First-principles data

LDA (VWN) run on Fe6ZnGe [P4/mmm] finished: net magnetic moment = 1.72 μB/atom
TASK run on Ga7NP6 [I-4m2] finished: calculated smallest direct gap = 1.708 eV
r²SCAN run on HfTi3C2N2 [I4/mmm] finished: volume = 10.4 Å³/atom
MS-PBEl run on AgZr3 [P-6m2] finished: volume = 21.8 Å³/atom; vs expt.: AgZr3 (P4/mmm): volume 20.78 Å³/atom (diffraction)
PBEsol run on In2S3 [Fddd] (remark: without LO-TO splitting) finished: highest zone-center phonon frequency = 300 cm-1; vs expt.: In2S3 (tetragonal defect spinel, I41/amd): highest zone-centre phonon 367 cm⁻¹ (Raman scattering)
PBEsol run on V4WRu [Cmmm], -3% biaxial (001) strain at constant perpendicular cell length finished: lowest optical phonon at the zone centre (negative if imaginary) = 194.8 cm⁻¹
evGW0@r2SCAN run on tetragonal MgF2, initial symmetry Pnnm finished: calculated smallest direct gap = 12.38 eV; vs expt.: band gap 12.2 eV
r²SCAN run on CaLa2Ir [R3m] (remark: without LO-TO splitting) finished: highest zone-center phonon frequency = 134 cm-1